First-principles data

triclinic MnIn$_7$V$_8$O$_{32}$ (space group P-1) / DFT-HSE06 / mass density: 4.58 g/cc / decomposition energy ΔE$_d$ (compound minus competing phases): 5 meV per atom
monoclinic ReFe$_{15}$P$_{64}$ (space group C2) / DFT-r2SCAN / bulk modulus B$_0$: 146 GPa
CdWN2 (space group P63/mmc), (0001) surface / r2SCAN+rVV10 / surface energy: 1.23 J m⁻²
hexagonal AcMg$_3$Zn$_2$ (space group P6/mmm) / DFT-r2SCAN / heat of formation: -0.20 eV/atom
orthorhombic Hf$_3$Fe$_2$Si$_3$ (space group Cmcm) / DFT (LDA) / shear modulus: 105 GPa / E: 267 GPa
monoclinic Cd$_2$ZnTe$_3$ (space group Cc) / r2SCAN+rVV10 / volume per atom: 32.3 Å^3/atom
mullite-type Mn2YO5 / DFT-HSE06 / maximum local magnetic moment: 3.25 μB / net magnetization: 0.00 T / ferromagnetic stabilization energy relative to the lowest competing magnetic order: -15 meV per magnetic atom; vs experiment: Mn2YO5 (phase not stated): ordered moment = 2.78 μB (for Mn, 4.2 K, Mn4+ site, helical order, neutron diffraction)
orthorhombic ZrSnO$_4$ (space group Cmmm), temperature: 300, carriers: electrons, doping: 19 / DFT-r2SCAN / thermoelectric power factor (PF) anisotropy ratio, best/worst axis, with electron doping optimised for the best axis (AMSET, T = 300 K): 1.3 / zT_max (n-type, 300 K, assumed κ$_{lat}$): 0.12 / electron deformation potential: 4.9 eV / optical dielectric constant (AMSET input): 4.3 / AMSET input static dielectric constant ε$_0$: 18.4
rhombohedral Sr$_2$Zr$_7$O$_{16}$ (space group R-3), interstitial Br / r2SCAN, against HSE06's band edges / donor ionisation energy (E$_C$ − E$_D$): 4.02 eV / acceptor level above the VBM: 1.79 eV / depth ΔE of the deepest defect level from the closer of E$_c$ and E$_v$: 1.79 eV
monoclinic CrNi$_5$ (space group C2/m) / r2SCAN+rVV10 (remark: the magnetic order is undecided) / net spin moment: 0.00 μB per atom
monoclinic Pt$_5$Te$_4$ (space group P2$_1$/c), interstitial N / DFT-r2SCAN / interstitial nitrogen binding energy: -3.35 eV / volume change on inserting one N atom: 12.4 Å³ / Δμ$_{tot}$ of the cell upon incorporation of a single N atom: 0.00 μB
tetragonal ZnSnSb$_2$ (space group I-42d) / DFT-HSE06 / theoretical minimum direct band gap: 0.49 eV / theoretical band gap including spin-orbit coupling: 0.25 eV / mass density: 5.61 g/cc / decomposition energy ΔE$_d$ (compound minus competing phases): -35 meV per atom; vs experiment: band gap = 0.4 eV (chalcopyrite, 298 K), band gap = 0.4 eV, density = 5.752 g/cm³ (chalcopyrite, X-ray)
orthorhombic Zr$_3$OsO(001) (space group Cmcm) / DFT-r2SCAN / surface energy: 1.77 J m⁻²
CuGeF6 (space group I4/mmm) / DFT-r2SCAN / heat of formation: -2.30 eV/atom
tetragonal MgPdIn$_3$ (space group I4mm) / RPA on RPBE's orbitals, for r2SCAN+rVV10's lowest face / surface energy in the random phase approximation: 0.59 J m⁻²
Ag2ZnSiSe4 (space group I-4) / HISS / theoretical HISS band gap: 2.43 eV / theoretical HISS minimum direct gap minus fundamental gap: 0.00 eV
orthorhombic MgAl$_2$S$_4$ (space group Pnma) / DFT-r2SCAN / volume per atom: 19.2 Å^3/atom; vs experiment: volume = 19.10 Å³/atom (diffraction)
Fe2TaGa (space group Fm-3m) / DFT-r2SCAN / maximum local magnetic moment: 1.99 μB / net magnetization: 0.00 T / absolute DOS spin polarization at E$_F$: 0.00 % / ferromagnetic stabilization energy relative to the lowest competing magnetic order: -14 meV per magnetic atom
rhombohedral La$_2$Mn$_6$Rh$_7$RuO$_{24}$ (space group R-3) / DFT-HSE06 / volume per atom: 10.5 Å^3/atom
orthorhombic La$_3$InO$_6$ (space group Cmc2$_1$) / DFT-HSE06 / theoretical minimum direct band gap: 4.41 eV / theoretical band gap including spin-orbit coupling: 4.25 eV
tetragonal Sr(PF$_6$)$_2$ (space group P-4m2) / r2SCAN+rVV10 / bulk modulus B$_0$: 18 GPa
monoclinic AgSn$_2$Sb$_3$ (space group Cc) / DFT-r2SCAN / heat of formation: 0.03 eV/atom
rhombohedral Ag$_4$CuBr$_5$ (space group R3m) / DFT-HSE06 / theoretical band gap E$_g$: 1.96 eV
triclinic Li$_{24}$CoNb$_7$O$_{28}$ (space group P1) / DFT-r2SCAN / mass density: 3.74 g/cc / decomposition energy ΔE$_d$ (compound minus competing phases): 102 meV per atom / cohesive energy per atom: 5.18 eV/atom